Computed values

ordered Hf₀.₅Ti₀.₅N (space group P4/mmm) by GGA-PBE (remark: doubtful: it includes the strain energy of another functional's geometry) → enthalpy of mixing ΔH_mix from the Fm3̄m end members HfN and TiN 30.80 meV atom⁻¹
ZrCS (space group C2/m) by GGA-PBE → calculated bandgap energy 0.00 eV
ordered Ge₀.₅Si₀.₅O₂ (space group Cmmm) by GGA-PBEsol → calculated bandgap energy 3.04 eV
SrCaSi (001) (space group Pnma), t_film = 9.1 Å by GGA-PBE → E_vac − E_CBM 2.23 eV
4H-elemental silver, V_Ag[0] center (site 1 of 2), 36 atoms/cell by GGA-PBEsol → avg. 1NN radial relaxation around the defect (+ outward, − inward) -0.026 Å, largest host-atom relaxation distance 0.030 Å
PbGeCl4 (space group C2/m) by optB88-vdW → volume 26.7 Å^3/atom
bismuth telluride iodide (space group P6₃mc), 2D sheet, number of layers: 2 by PBEsol+D3 (remark: doubtful) → VBM depth below vacuum 5.01 eV
1T-titanium diselenide, 2D sheet, number of layers: 5 by GGA-PBEsol → electron work function 5.38 eV
ordered AlP₀.₅As₀.₅ (112̄0) (space group P3m1), t_film = 11.8 Å by r²SCAN → VBM depth below vacuum 5.78 eV
ordered Ga₀.₂₅Al₀.₇₅Sb (space group R3m), Zn_Al center (site 1 of 3), doped with 16.7% zinc by GGA-PBE → calculated HOMO-LUMO gap 0.000 eV
Y3C2I (space group P-3m1), (11-20) surface, 7.5 Å film by GGA-PBE → VBM depth below vacuum 2.89 eV
ordered WS₁.₅Se₀.₅ (space group Pm) by PBE+D3(BJ) → volume 18.1 Å^3/atom
yttrium diboride (space group Cmmm) by MACE-MPA-0 (machine-learned potential) → volume 11.9 Å^3/atom [measured: YB2 (P6/mmm): volume = 11.98 Å³/atom (diffraction)]
BaPbZrNbO₆ (space group I4/mmm) by GGA-PBEsol → DOS near E_F (about ±0.4 eV) 0.268 states/eV per atom
Ge₃SSeTe (space group P3m1), S_Te[0] center, 24 atoms/cell by GGA-PBEsol → avg. 1NN radial relaxation around the defect (+ outward, − inward) -0.098 Å, largest host-atom relaxation distance 0.191 Å
ordered BaHf₀.₅Zr₀.₅O₃ (space group P4/mmm), V_O[0] center (next to 2 Zr), 30-site supercell, all Δμ = 0 relative to the elemental phases by GGA-PBEsol (remark: doubtful: it includes the strain energy of another functional's geometry) → E_form 6.71 eV